Computed values

tetragonal strontium calcium chromium oxide SrCaCr₂O₈ in I-4m2 / HSE06 / V/N 14.7 A^3/atom
monoclinic indium hafnium oxide In₂Hf₂O₇ in C2/m, in the unit cell of Ga₂Hf₂O₇ / evGW0@PBEsol / calculated E_g (direct) 3.195 eV
tetragonal Sr-Ca-Mg compound Sr₅CaMg₄ in P4/mmm / r2SCAN / DOS within ~0.2 eV of E_F 0.960 states/eV per atom
In4PSb3 in I-42m / HSE06 / V/N 32.4 A^3/atom
trigonal hafnium molybdenum selenide HfMoSe₄ in P-3m1 / rVV10 / G_VRH 26.18 GPa / Young's modulus (Voigt–Reuss–Hill average) 64.28 GPa / C11 108.8 GPa / C12 19.07 GPa / C13 17.63 GPa / C33 50.48 GPa
rhombohedral CdTlN₃O₆ in R3 / HSE06 / calculated E_g (direct) 3.969 eV
cubic strontium manganese rhenium oxide Sr₂MnReO₆ in Fm-3m, under an applied pressure of 4 GPa / PBEsol (remark: doubtful) / DOS within ~0.2 eV of E_F 0.324 states/eV per atom / degree of spin polarisation around E_F -7.14 % / largest local magnetic moment (spin contribution) 2.681 Bohr magnetons
monoclinic Ag₃Cd₂AsO₆ in C2/m, applied [010]–[100] shear of +1.2% / HSE06 / calculated electronic band gap 1.37 eV
monoclinic Y-Co-Pb compound Y₃Co₂Pb₃ in C2/m / r2SCAN / DOS within ~0.2 eV of E_F 0.639 states/eV per atom
TiWAl10 in P312 / optB86b-vdW+SOC / calculated electronic band gap 0.00 eV
tetragonal Pd-Ni compound PdNi₃ in I4/mmm / r2SCAN+rVV10 / net magnetic moment μ 0.67 μB/atom; vs expt.: Ni0.75Pd0.25 (alloy, Fm-3m): saturation moment per atom 0.59 μB
trigonal gold tin phosphide Au₂SnP₂ in P-3m1 / PET-MAD-S 1.6 (machine-learned potential) / V/N 19.6 A^3/atom
hexagonal Sn₃Se₂Te₄ in P-6m2 / vdW-DF2 (remark: doubtful: it includes the strain energy of another functional's geometry) / enthalpy of formation 0.09 eV atom⁻¹
triclinic C₁₆H₁₀ZnN₄O₂ in P-1, +2.4% [100] uniaxial strain / RS-DDH / calculated electronic band gap 4.55 eV
Cu3Ag in Pmmn / r2SCAN / enthalpy of formation 0.10 eV atom⁻¹
tetragonal niobium tantalum germanide NbTaGe in P4/nmm / OFR2 / V/N 17.0 A^3/atom